DFT results

monoclinic InSb$_{2}$Se$_{4}$Br (space group C2/m, no. 12) | BEEF-vdW | atomic volume 30 Å³ per atom; vs experiment: volume 27.35 Å³/atom (293 K, diffraction)
Heusler Fe$_{2}$MnSi | DFT-PBEsol | ΔH$_{f}$ -0.4 eV/atom
chalcopyrite CuGaTe2 (space group I-42d) | SCAN | B$_{0}$ 54 GPa; vs experiment: bulk modulus 44 GPa (chalcopyrite)
B3 magnesium monosulfide, r2SCAN-optimized structure | evGW0 | theoretical smallest direct gap 5.77 eV
pyrite-type rhodium diselenide (space group Pa$\bar{3}$, no. 205) | DFT-PBE | ΔH$_{f}$ -0.4 eV/atom
NbFeSb (space group F-43m) | B3LYP | theoretical energy gap 1.6 eV; vs experiment: band gap 0.41 eV (room-temperature FTIR reflectance)
NiO (space group Fm-3m) | revPBE | ΔH$_{f}$ -0.5 eV/atom; vs experiment: formation enthalpy -57.5 kcal/mol (298 K)
monoclinic CeMoO$_{4}$Cl (space group Pc, no. 7) | r²SCAN+D3 (remark: D3 may have made this false) | ΔH$_{f}$ -2.7 eV/atom
orthorhombic lithium nickel phosphate (LiNiPO$_{4}$) (space group Pnma, no. 62) | r²SCAN+D4 | m$_{spin}$(Ni) 1.67 μB; vs experiment: ordered moment 2.2 μB (olivine, for Ni)
B1 yttrium(III) nitride | RPBE | unit-cell edge length a 4.940 angstrom; vs experiment: a = 4.877 Å (NaCl type, 296 K)
Ruddlesden-Popper Sr2TiO4 (space group I4/mmm), on the r2SCAN structure | DFT-HSE06 | theoretical smallest direct gap 3.71 eV
CePO4 (space group P21/c) | SCAN | ΔH$_{f}$ -3.3 eV/atom; vs experiment: formation enthalpy -3.349 eV/atom (monoclinic)
kyawthuite (bismuth antimonate) | vdW-DF-cx | atomic volume 13 Å³ per atom; vs experiment: volume 12.86 Å³/atom (293 K, diffraction)
Tl-2212 (TBCCO-2212) | r²SCANh | theoretical smallest direct gap 1.42 eV
BaV6O11 (space group P63/mmc) | PBE+U | magnetic moment 0.6 μB/atom
spinel ZnGa2O4 (space group Fd-3m) | PBE+D3 (remark: the highest of several) | longitudinal optical phonon frequency at the Γ point 638 cm^-1
cubic sodium bromate (space group P213) | DFT-r2SCAN | G$_{iso}$ 18.8 GPa | Young's modulus (isotropic average) 47.3 GPa | polycrystalline Poisson's ratio ν 0.258 | C11 62.5 GPa | C12 17.7 GPa | C13 17.7 GPa; vs experiment: shear modulus 16.68 GPa (cubic, single crystal, 298 K, Hill average of single-crystal constants, adiabatic, ultrasonic pulse), Poisson's ratio 0.265 (cubic, single crystal, 298 K, Hill average of single-crystal constants, adiabatic, ultrasonic pulse), C11 54.5 GPa (cubic, single crystal, 298 K), C12 17.64 GPa (single crystal, 298 K)
CsCl-type caesium iodide (space group Pm$\bar{3}$m, no. 221) | DFT-r2SCAN | C33 24.2 GPa | C44 6.6 GPa | C66 6.6 GPa; vs experiment: C44 6.29 GPa (CsCl type, single crystal, 298 K)
hexagonal Lu-In compound Lu$_{5}$In$_{3}$ (space group P6$_{3}$/mcm, no. 193) | PET-OMat (a learned potential that was trained on PBE), at its own relaxed structure and not DFT's | ΔH$_{f}$ -0.3 eV/atom
L21 Ni$_{2}$TiIn | r²SCANh | ΔH$_{f}$ -0.4 eV/atom; vs experiment: formation enthalpy -0.2954 eV/atom (298 K, direct reaction calorimetry)
orthorhombic CuSe$_{3}$Br (space group Pmna, no. 53) | revTPSS | unit-cell edge length a 14.344 angstrom | cell length b 4.665 angstrom | length of lattice vector c 7.616 angstrom; vs experiment: a = 14.363, b = 4.488, c = 7.696 Å (diffraction, on the paper's own axes)
orthorhombic perovskite neodymium gallium oxide | revTPSS | atomic volume 12 Å³ per atom; vs experiment: volume 11.44 Å³/atom (diffraction)
trigonal bismuth tellurium iodide (BiTeI) (space group P3m1, no. 156) | DFT-HSE06 | theoretical smallest direct gap 1.97 eV; vs experiment: BiTeI (P-3m1): band gap 0.38 eV
monazite lanthanum(III) phosphate, r2SCAN-optimized structure | DD-r²SCANH with spin-orbit coupling | theoretical energy gap 9.2 eV; vs experiment: band gap 8.7 eV
orthorhombic strontium magnesium tin selenide (SrMgSnSe$_{4}$) (space group Fdd2, no. 43) | r²SCAN+D4 | unit-cell edge length a 21.842 angstrom | cell length b 21.972 angstrom | length of lattice vector c 13.438 angstrom; vs experiment: a = 21.76, b = 21.858, c = 13.406 Å (293 K, diffraction, on the paper's own axes)
γ-copper monoiodide (space group F$\bar{4}$3m, no. 216) | rVV10 (remark: without LO-TO splitting) | highest phonon wavenumber at q = 0 (without LO–TO splitting) 124 cm^-1; vs experiment: highest zone-centre phonon 133 cm⁻¹ (single crystal, 80 K, Raman)
zinc-blende cadmium(II) telluride | RPBE | unit-cell edge length a 6.719 angstrom; vs experiment: a = 6.481 Å (zincblende, 300 K)
stibiocolumbite (NbSbO$_{4}$) | DFT-HSE06 | theoretical smallest direct gap 3.88 eV; vs experiment: band gap 3.1 eV (powder)
tetragonal diiron arsenide (Fe$_{2}$As) (space group P4/nmm, no. 129) | AM05 | m$_{spin}$(Fe) 1.97 μB; vs experiment: ordered moment 1.28 μB (Cu2Sb type, for Fe, M(I) site)
zinc-blende CdS (space group F-43m) | RPBE | C33 60.4 GPa | C44 25.3 GPa | C66 25.3 GPa
defect chalcopyrite zinc selenogallate | DFT-r2SCAN | unit-cell edge length a 5.565 angstrom; vs experiment: a = 5.496, c = 10.99 Å (thiogallate)
monoclinic Rb$_{3}$Ta$_{2}$AsS$_{11}$ (space group Cc, no. 9) | vdW-DF2 | ΔH$_{f}$ -1.0 eV/atom